Calculated properties

At the PET-MAD-S 1.6+D3(BJ) (machine-learned potential) level, ordered Hg0.25Zn0.75S0.5Se0.5 in Pmm2, No. 25 shows an incompressibility of 66 GPa.
At the DFT (PBEsol) level, NaBiO3 in R3c, No. 161 (cell parameters taken from NaNbO3) shows a wavenumber of the lowest-lying optical phonon at the Brillouin zone centre (negative if imaginary) of 163.0 cm⁻¹.
At the r2SCAN+rVV10 level, MgCuO2 in P4mm, No. 99 shows a density of states within about 0.2 eV of the Fermi energy of 0.175 states/eV per atom and a Fermi-surface average of v_F of 6.523 10⁵ m/s.
According to DFT-LDA, ZrVC2 in R-3m, No. 166 (cell parameters taken from ZrTaC2) has a density of states within about 0.2 eV of the Fermi energy of 0.510 states/eV per atom and a Fermi-surface average of v_F of 3.593 10⁵ m/s.
According to DFT (PBE), MgMnZnN3 in Cc (-2.4% biaxial strain in the (100) plane) has a mean atomic volume of 11.5 Å³ per atom.
At the DFT (PBEsol) level, TaSi2CGe2 in P3m1, No. 156 (at 12 gigapascals) (remark: doubtful: the cells may differ in a second way, such as a distortion that only some of them made, so their differences needn't come from the stated change) shows a mean atomic volume of 14.1 Å³ per atom.
At the PET-OMAD-S (machine-learned potential) level, TiNbGe2Si2 in C2, No. 5 shows a mean atomic volume of 14.9 Å³ per atom.
In the lab, MoSe1.5Te0.5 (alloy, P63/mmc) shows an optical gap of 1.42 eV (1 layer, photoluminescence peak). According to HSE06@PBE, ordered MoSe1.5Te0.5 in P3m1, No. 156 (-2.25% biaxial strain parallel to (0001), zero out-of-plane strain) has a computed direct band gap of 1.629 eV.